* NbNi2 intermetallic [Fd-3m]: r²SCAN volume per atom 13 A^3/atom
* C2H12F6N2Si [C2/c]: rVV10 volume per atom 9 A^3/atom
* Hf6ZrTiN2 [I4/mmm]: r²SCAN volume per atom 18 A^3/atom
* TiNbCo5Pt intermetallic [Pmm2]: vdW-DF-cx volume per atom 12 A^3/atom
* Co4RhNiAl6 intermetallic [Imm2], under uniaxial strain of -1% in the [001] direction: r²SCAN (remark: doubtful) volume per atom 12 A^3/atom
* Ga2AlSb2As [C2221]: PBEsol volume per atom 27 A^3/atom
* Zr2Nb4Mo2Si3Ge [C2]: PBEsol volume per atom 16 A^3/atom
* TiW3S6Se2 [R-3m]: r2SCAN+rVV10 volume per atom 19 A^3/atom
* TiSSe [Cm]: r2SCAN+D3(BJ) volume per atom 21 A^3/atom
* γ-tungsten trioxide: PBEsol volume per atom 14 A^3/atom [experiment: volume 13.22 Å³/atom (diffraction)]
* yttrium tungsten arsenide (YWAs3) [P21/m], (001) biaxial strain, ε = -1.5%: MACE-MPA-0 (machine-learned potential) volume per atom 30 A^3/atom
* Ag3AuHg2O8 [P-1], +1% uniaxial strain along [100]: HSE06 volume per atom 13 A^3/atom
* Sb4S3 [R-3m]: LDA (remark: doubtful: it relaxed to a cell whose proportions differ from the given one's by over 8%) volume per atom 25 A^3/atom
* hafnium zirconium carbide (HfZr5C6) [P6/mmm]: PBEsol volume per atom 13 A^3/atom
* cesium thallium ruthenium chloride (CsTlRuCl6) [F-43m]: PBEsol volume per atom 26 A^3/atom
* InAl4P4As [I-4]: r²SCAN volume per atom 22 A^3/atom
* titanium tin oxide (TiSnO4) [I-4m2]: rigid-ion Morse (force field) volume per atom 12 A^3/atom
* beta-copper aluminum oxide: HSE06 volume per atom 11 A^3/atom [experiment: CuAlO2 (R-3m): volume 10.04 Å³/atom (diffraction)]
* strontium chromium fluoride (SrCrF6) [Fm-3m]: MS-B86bl volume per atom 20 A^3/atom [experiment: SrCrF6 (R-3m): volume 12.52 Å³/atom (diffraction)]
* MgSiAsP [C2], chemically ordered, C2: SevenNet-0 (machine-learned potential) volume per atom 23 A^3/atom
* Mn [P63/mmc], at 5 GPa: r²SCAN volume per atom 10 A^3/atom [experiment: Mn (I-43m) at ambient pressure: volume 12.20 Å³/atom (diffraction)]
* cobalt sulfarsenide [Pmn21], initialized in the P21 phase: r²SCAN volume per atom 15 A^3/atom [experiment: CoAsS (Pca21): volume 14.49 Å³/atom (diffraction)]
* Ca4As2ClI [R3m], R3m ordering, 10% unlike pairs: PBEsol volume per atom 28 A^3/atom
* SNF3 [Pnma], at a pressure of 6 GPa: rev-vdW-DF2 volume per atom 12 A^3/atom